- LiAg3O2 (No. 72): DFT (PBE) V/N 14.5 Å3/atom [experiment: volume = 14.10 Å³/atom (diffraction)]
- PdPtSe2 (No. 84): r2SCAN meta-GGA V/N 20.0 Å3/atom
- ReNi9Ga2 (P4/mmm): r2SCAN meta-GGA V/N 11.2 Å3/atom
- K2NaAlAs2 (No. 72): r2SCAN meta-GGA V/N 27.1 Å3/atom
- Nb3N5 (No. 63): r2SCAN meta-GGA V/N 12.8 Å3/atom
- Eu3Cu2P2N (No. 166): DFT (PBE) V/N 18.9 Å3/atom
- YCuSe2 (P21/c): r2SCAN+D4 V/N 20.9 Å3/atom
- RbLi2AuSi4 (Pmmn): r2SCAN+rVV10 V/N 22.3 Å3/atom
- Na4CrO2F3 (No. 11): r2SCAN+rVV10 V/N 11.0 Å3/atom
- Cs5Au2Bi (No. 12): DFT (PBE) V/N 65.7 Å3/atom
- Pt3BrCl5 (No. 5): rev-vdW-DF2 V/N 23.7 Å3/atom
- U3O7(OH)4 (P1): r2SCAN+rVV10 V/N 12.6 Å3/atom
- MgMnCl4 (No. 10): r2SCAN+U V/N 23.8 Å3/atom
- ZnFe2TcO6 (No. 148): r2SCAN meta-GGA V/N 10.5 Å3/atom
- Ba2ScRuO6 (No. 225): HSE06 hybrid DFT V/N 13.3 Å3/atom
- PmMg2Zn4 (No. 139): r2SCAN meta-GGA V/N 18.6 Å3/atom
- Cs2Co2O5 (No. 12): r2SCAN+U V/N 17.1 Å3/atom
- As2S3 (No. 185): r2SCAN+rVV10 V/N 25.6 Å3/atom [experiment: As2S3 (P21/c): volume = 23.38 Å³/atom (diffraction)]
- CaMg2As2 (No. 164): r2SCAN meta-GGA V/N 23.3 Å3/atom [experiment: volume = 23.26 Å³/atom (diffraction)]
- ThPtIn2 (No. 63): r2SCAN meta-GGA V/N 23.0 Å3/atom
- Sr2MnTaO6 (No. 87): r2SCAN+U+rVV10 V/N 12.4 Å3/atom
- PbCdO3 (No. 62): r2SCAN meta-GGA V/N 13.4 Å3/atom
- LiReN2 (No. 194): r2SCAN meta-GGA V/N 9.2 Å3/atom
- ZrGeO4 (No. 141): r2SCAN meta-GGA V/N 11.8 Å3/atom [experiment: ZrGeO4 (I41/a): volume = 10.41 Å³/atom (diffraction)]